DFT results

| Compound | Space group | System | Theory | Calculated Eg [eV] | experiment |
|---|---|---|---|---|---|
| tetragonal perovskite SRO | I4/mcm | -1% [001] uniaxial strain | PBEsol+DMFT | 0.00 | unstrained SrRuO3 (Pnma): band gap = 0 eV (a metal, no gap) |
| TiZn2Ge | P4/mmm | in the HfZn2Ge lattice | SCAN+rVV10 | 0.00 | - |
| Ga2Al2N3P | P3m1 | - | HISS | 0.00 | - |
| ordered PbS0.4Se0.6 | I4/mmm | - | evGW0@r²SCAN | 0.70 | - |